Calculated properties

Compound & Space group & System & Method & Remark & Result & experiment \\
\hline
TiNb2TaC4 & P4/mmm, No. 123 & - & MACE-MPA-0 (machine-learned potential) & - & heat of formation -0.68 eV atom⁻¹ & - \\
PtPd5GeSi2 & Amm2 & (010) surface, 22.3 Å film & vdW-DF-cx & - & computed VBM–CBM gap 0.00 eV & - \\
Na3VBr6 & C2 & (100) surface, 6.7 Å film & r2SCAN meta-GGA & doubtful: the cells may differ in a second way, such as a distortion that only some of them made, so their differences needn't come from the stated change & height difference between the highest and lowest nuclei in the film 7.514 Å & - \\
Bi2In2GaSbSe9 & Cm, No. 8 & - & PBEsol+D3(BJ) & doubtful: the cells may differ in a second way, such as a distortion that only some of them made, so their differences needn't come from the stated change & computed VBM–CBM gap 0.37 eV & - \\
TaPt9Ga2 & P4/mmm, No. 123 & neutral N in an interstitial position (N_i), 24-atom cell, from the pure elements & HSE06 hybrid DFT & doubtful: it includes the strain energy of another functional's geometry & defect formation enthalpy ΔH_f 3.93 eV & - \\
InBN2 & I-42d, No. 122 & - & DFT (PBEsol) & doubtful & hole effective mass m_h* harmonically averaged over directions 0.874 m₀ & - \\
Zr2PdAl2 & P4/mbm & (100) surface, 12.9 Å film & HSE12 & doubtful: it includes the strain energy of another functional's geometry & surface energy 2.06 J/m^2 & - \\
LiNbO3-type LiReO3(11-20) surface & - & 5.1 Å film & r2SCAN meta-GGA & - & surface energy 1.30 J/m^2 & - \\
ordered Zn0.2Hg0.8Se0.2Te0.8 & P1, No. 1 & - & PET-OMat-S+D3(BJ) (machine-learned potential) & - & heat of formation -0.16 eV atom⁻¹ & - \\
RaGa2Br6 & R3 & - & rVV10 & - & average electron effective mass 1.17 m₀ & - \\
Ga2Al2AsSb3 & Cm & (010) surface, 4.3 Å film & DFT (PBEsol) & - & valence band maximum below the vacuum level 5.09 eV & - \\
PdAuBi4 & P21/c, No. 14 & - & DFT (PBEsol) & - & volume 26.3 Å³/atom & - \\
RuRh4Al5 & P4/mmm & (110) surface, 8.4 Å film & DFT (PBEsol) & - & density of electronic states g(E) within roughly 0.2 eV on either side of the Fermi level 0.545 states/eV per atom & - \\
CsKO8BrCl & R3m & - & HSE06 hybrid DFT & - & computed VBM–CBM gap 5.86 eV & - \\
Hf2PdNi3Al2(11-20) surface & P3m1, No. 156 & 8.2 Å film & r²SCAN+rVV10 & - & surface energy 2.39 J/m^2 & - \\
Ti2Ir2NiCuAl2 & P-4m2, No. 115 & neutral Ti-on-Cu antisite defect (Ti_Cu), 32-atom cell & r2SCAN meta-GGA & doubtful & density of electronic states g(E) within roughly 0.4 eV on either side of the Fermi level 0.646 states/eV per atom; total spin moment per cell 3.429 μB; largest on-site spin moment 1.124 μB & - \\
MnP-type IrSi & Pnma & (010) surface, 6.5 Å film & DFT-LDA & - & work function Φ 4.86 eV & IrSi (Pnma): work function = 5.08 eV (photoemission in UHV) \\
Ba2HfS4 & P21/m, No. 11 & neutral missing S atom (V_S) (site 3 of 3), 28-atom cell, from the pure elements & HSE06 hybrid DFT & - & defect formation enthalpy ΔH_f 4.49 eV & - \\
Li2TeI6 & - & Sb on the Te site (Sb_Te) in a sheet, 1 in 7 & WC & - & EA 5.97 eV & - \\
rhombohedral graphite (C) & R-3m & Cl substituting for C, 3.12% Cl & HSE06 hybrid DFT & doubtful & computed max. energy gap near E_F 0.347 eV; total spin moment per cell 1 μB & undoped C (phase not stated): band gap = 5.47 eV (indirect) \\
Sc4Rh5In(101) surface & P4/mmm, No. 123 & 12.6 Å film & r2SCAN meta-GGA & - & surface energy 2.16 J/m^2 & - \\
Ti2Ir2CoCuAl2 & P-4m2, No. 115 & neutral missing Ir atom (V_Ir) (site 2 of 2), 32-atom cell & AM05 & - & density of electronic states g(E) within roughly 0.4 eV on either side of the Fermi level 0.624 states/eV per atom; electron spin polarization in an energy window around E_F 10.87 %; total spin moment per cell 4.295 μB; largest on-site spin moment 1.103 μB & - \\
Nb6Mo5Pt & Immm, No. 71 & - & DFT (PBEsol) & - & density of electronic states g(E) within roughly 0.4 eV on either side of the Fermi level 0.600 states/eV per atom; G_VRH 98.18 GPa; modulus of elasticity (Hill average) 258.6 GPa; Poisson's ratio (Voigt–Reuss–Hill average) 0.317; polycrystalline longitudinal elastic wave velocity v_l 5.916 km s⁻¹; transverse elastic wave velocity in the polycrystal 3.062 km s⁻¹ & - \\
CaLaPdAg & Pm, No. 6 & - & MS0 & - & density of electronic states g(E) within roughly 0.4 eV on either side of the Fermi level 0.661 states/eV per atom & - \\
WPdSi & Pnma & - & optB86b-vdW & doubtful: it includes the strain energy of another functional's geometry & heat of formation -0.18 eV atom⁻¹ & - \\
TiCoNiZn & F-43m, No. 216 & - & HSE06 hybrid DFT & doubtful: it includes the strain energy of another functional's geometry & heat of formation -0.20 eV atom⁻¹ & - \\
TiWRu3Co3 & P-4m2, No. 115 & - & OFR2 & - & density of electronic states g(E) within roughly 0.4 eV on either side of the Fermi level 1.089 states/eV per atom & - \\
FeRh2Al8 & - & (001)-oriented film, about 11 Å thick (on the ordered crystal's own axes), with Si for the outermost Al & r2SCAN meta-GGA & - & density of electronic states g(E) within roughly 0.2 eV on either side of the Fermi level 0.260 states/eV per atom; electron spin polarization in an energy window around E_F 15.54 %; largest on-site spin moment 2.175 μB & - \\
Ti7Rh(100) surface & Immm, No. 71 & 4.6 Å film & HSE06 hybrid DFT & - & work function Φ 3.48 eV & - \\
Co2Sn3 & P63/mmc, No. 194 & - & r2SCAN meta-GGA & - & heat of formation 0.12 eV atom⁻¹ & - \\
Mg4In3Ga2 & C2/m, No. 12 & neutral Mg-on-In antisite defect (Mg_In) (next to 4 In and 8 Mg), 36-atom cell & r2SCAN meta-GGA & - & density of electronic states g(E) within roughly 0.4 eV on either side of the Fermi level 0.357 states/eV per atom & - \\
Mg2Pd3Sn2(11-20) surface & R3m, No. 160 & 4.5 Å film & HSE06 hybrid DFT & doubtful: it includes the strain energy of another functional's geometry & surface energy 0.96 J/m^2 & - \\